Computed values

stillwellite-type PbBPO₅ / DFT-HSE06 / calculated band gap 6.06 eV
Sc₂Cr₄Zn₃C₃ (C2/c) / DFT-r2SCAN / nearest neighbours (Cr–C) 1.95 Å / nearest neighbours (Sc–C) 2.27 Å / nearest neighbours (Zn–Zn) 2.59 Å
SiO2 (C2/c) / DFT-r2SCAN / volume 15.9 Å³/atom [measured: SiO2 (P3121): volume = 12.58 Å³/atom (diffraction)]
V₂Co₉Ga (P4/mmm) / DFT-r2SCAN / log moment slope with log volume 1.66 / hydrostatic bulk modulus 204 GPa
EuBS₃O₁₂ (C2/c) / DFT-r2SCAN / bulk modulus 50 GPa
Ag₂(NO₃)Br (Pnma) / DFT-r2SCAN / field gradient Vzz (N) -1.08 ×10²¹ V/m² / field gradient's asymmetry (N) 0.11 / quadrupole coupling size (N) 0.535 MHz / highest NQR line (N) 0.415 MHz / field gradient Vzz (Br) 4.35 ×10²¹ V/m² / field gradient's asymmetry (Br) 0.86
YPSe₃S (P1̄) / r²SCAN+rVV10 / electron mass within layers 0.70 m_e / electron density of states mass 1.5 m_e / effective density of conduction states at 300 K 4.4e+19 per cm³ / distance to the next conduction band 0.53 eV / hole mass 1.4 m_e / hole mass within layers 1.3 m_e
LaAg₂Sn (P6₃/mmc) / DFT-r2SCAN / field gradient Vzz (Sn) -5.24 ×10²¹ V/m² / field gradient's asymmetry (Sn) 0.00
Ba2V2Te2O11 (P21/m) / DFT-r2SCAN / mean Bader charge (Ba) 1.70 e / mean Bader charge (V) 2.22 e / mean Bader charge (Te) 2.40 e / mean Bader charge (O) -1.15 e
Cu2MnSnSeS3 (Cm) / DFT-r2SCAN / quadrupole coupling size (Mn) 11.6 MHz / highest NQR line (Mn) 3.18 MHz / field gradient Vzz (Sn) -1.76 ×10²¹ V/m² / field gradient's asymmetry (Sn) 0.28 / field gradient Vzz (Se) 28.2 ×10²¹ V/m² / field gradient's asymmetry (Se) 0.03
KY(CN₂)₂ (Pbcn) / DFT-r2SCAN / electron mass (along a) 1.4 m_e / electron mass (along b) 1.6 m_e / electron mass (along c) 2.1 m_e
Sc₂Pd₉Ag (P4/mmm) / DFT-r2SCAN / electrons per atom (filled shells, Sc 3d) 1.7 / band centre from the Fermi level (filled shells, Sc 3d) -2.68 eV / electrons per atom (filled shells, Pd 4d) 9.4 / band centre from the Fermi level (filled shells, Pd 4d) -2.59 eV / electrons per atom (filled shells, Ag 4d) 9.8 / band centre from the Fermi level (filled shells, Ag 4d) -4.34 eV